DFT results

r2SCAN+U predicts that orthorhombic Cs2FeO(PO4) (Ama2) has a maximum local magnetic moment of 3.66 μB, a magnetisation μ0M of 0.00 T and an energy of the lowest non-ferromagnetic order relative to the ferromagnetic state of -241 meV per magnetic atom.
r2SCAN gives Tl-1212 TlSr2YCu2O7 a maximum local magnetic moment of 0.49 μB, a magnetisation μ0M of 0.00 T and an energy of the lowest non-ferromagnetic order relative to the ferromagnetic state of -60 meV per magnetic atom.
PBE gives monoclinic NaGd2F7 (C2) a maximum local magnetic moment of 6.83 μB, a magnetisation μ0M of 0.00 T and an energy of the lowest non-ferromagnetic order relative to the ferromagnetic state of 0.0 meV per magnetic atom.
PBEsol gives tetragonal KFe2Se2 (I4/mmm) a maximum local magnetic moment of 0.96 μB, a magnetisation μ0M of 0.00 T, a spin polarization ratio at the Fermi energy (absolute value) of 0.0 % and an energy of the lowest non-ferromagnetic order relative to the ferromagnetic state of -70 meV per magnetic atom.
r2SCAN gives orthorhombic V(OH)F (Pmn21) a maximum local magnetic moment of 2.24 μB, a magnetisation μ0M of 0.00 T and an energy of the lowest non-ferromagnetic order relative to the ferromagnetic state of -33.3 meV per magnetic atom.
r2SCAN predicts that orthorhombic KSrMn2O5 (Pmc21) has a maximum local magnetic moment of 3.07 μB, a magnetisation μ0M of 0.10 T and an energy of the lowest non-ferromagnetic order relative to the ferromagnetic state of -12 meV per magnetic atom.
r2SCAN gives cubic Mn5VO8 (F-43m) a maximum local magnetic moment of 3.79 μB, a magnetisation μ0M of 1.06 T, a spin polarization ratio at the Fermi energy (absolute value) of 100 % and an energy of the lowest non-ferromagnetic order relative to the ferromagnetic state of -30 meV per magnetic atom.
r2SCAN+U+rVV10 predicts that monoclinic Tl3CrBrCl4 (C2) has a maximum local magnetic moment of 3.42 μB, a magnetisation μ0M of 0.00 T and an energy of the lowest non-ferromagnetic order relative to the ferromagnetic state of -1 meV per magnetic atom.
r2SCAN gives orthorhombic Li2CrH4 (Imma) a maximum local magnetic moment of 2.26 μB, a magnetisation μ0M of 0.62 T, a spin polarization ratio at the Fermi energy (absolute value) of 46 % and an energy of the lowest non-ferromagnetic order relative to the ferromagnetic state of 7 meV per magnetic atom.
r2SCAN predicts that tetragonal Sr2LaTi2O7 (I4mm) (remark: the magnetic order is undecided) has a maximum local magnetic moment of 0.33 μB, a magnetisation μ0M of 0.00 T, a spin polarization ratio at the Fermi energy (absolute value) of 0.0 % and an energy of the lowest non-ferromagnetic order relative to the ferromagnetic state of -1 meV per magnetic atom.
r2SCAN predicts that tetragonal Gd2O2(SeO4) (I-42m) has a maximum local magnetic moment of 6.86 μB, a magnetisation μ0M of 0.00 T and an energy of the lowest non-ferromagnetic order relative to the ferromagnetic state of -4 meV per magnetic atom.
r2SCAN+U predicts that rhombohedral Y3CrO6 (R3) has a maximum local magnetic moment of 2.48 μB, a magnetisation μ0M of 0.00 T and an energy of the lowest non-ferromagnetic order relative to the ferromagnetic state of -1 meV per magnetic atom.
r2SCAN gives thiospinel Ni2CoS4 (Fd-3m) a maximum local magnetic moment of 1.89 μB, a magnetisation μ0M of 0.08 T and a spin polarization ratio at the Fermi energy (absolute value) of 52 %.
r2SCAN+U+rVV10 gives Mn(OH)3 (P1) a maximum local magnetic moment of 4.07 μB and a magnetisation μ0M of 0.90 T.
r2SCAN+U predicts that KFeO2 (Immm) has a maximum local magnetic moment of 3.69 μB, a magnetisation μ0M of 0.00 T and an energy of the lowest non-ferromagnetic order relative to the ferromagnetic state of -176 meV per magnetic atom. Measurements on KFeO2 (Pbca) find an ordered moment of 3.91 μB (for Fe).
r2SCAN gives tetragonal Rb2FeO2 (I4/mmm) (remark: the magnetic order is undecided) a maximum local magnetic moment of 2.95 μB, a magnetisation μ0M of 0.00 T, a spin polarization ratio at the Fermi energy (absolute value) of 0.0 % and an energy of the lowest non-ferromagnetic order relative to the ferromagnetic state of -4 meV per magnetic atom.
r2SCAN gives monoclinic Pr5Ru2O12 (C2/m) (remark: 4f moments left out) a maximum local magnetic moment of 1.34 μB, a magnetisation μ0M of 0.00 T and an energy of the lowest non-ferromagnetic order relative to the ferromagnetic state of -23 meV per magnetic atom.
r2SCAN+U predicts that tetragonal rubidium tetrachloroferrate(III) (I-42m) has a maximum local magnetic moment of 3.91 μB, a magnetisation μ0M of 0.29 T and an energy of the lowest non-ferromagnetic order relative to the ferromagnetic state of 1 meV per magnetic atom.
r2SCAN gives VCo2Cu (Fm-3m) a maximum local magnetic moment of 1.54 μB, a magnetisation μ0M of 0.00 T and a spin polarization ratio at the Fermi energy (absolute value) of 0.0 %.
r2SCAN gives tetragonal Na4NiO4 (P42/nmc) a maximum local magnetic moment of 1.17 μB, a magnetisation μ0M of 0.00 T and an energy of the lowest non-ferromagnetic order relative to the ferromagnetic state of -4 meV per magnetic atom.
r2SCAN gives tetragonal CoCrMoO6 (P-421m) a maximum local magnetic moment of 2.30 μB, a magnetisation μ0M of 0.40 T and an energy of the lowest non-ferromagnetic order relative to the ferromagnetic state of 1 meV per magnetic atom.
r2SCAN predicts that orthorhombic Zr2VCr2Al (Cmcm) has a maximum local magnetic moment of 2.69 μB, a magnetisation μ0M of 0.06 T and a spin polarization ratio at the Fermi energy (absolute value) of 3 %.
r2SCAN+rVV10 predicts that tetragonal CsMn4AlAs4 (I-4m2) has a maximum local magnetic moment of 3.94 μB, a magnetisation μ0M of 0.00 T and an energy of the lowest non-ferromagnetic order relative to the ferromagnetic state of -434 meV per magnetic atom.
r2SCAN predicts that cubic silver trifluoride (Fd-3m) has a maximum local magnetic moment of 0.27 μB, a magnetisation μ0M of 0.00 T, a spin polarization ratio at the Fermi energy (absolute value) of 0.0 % and an energy of the lowest non-ferromagnetic order relative to the ferromagnetic state of -5 meV per magnetic atom.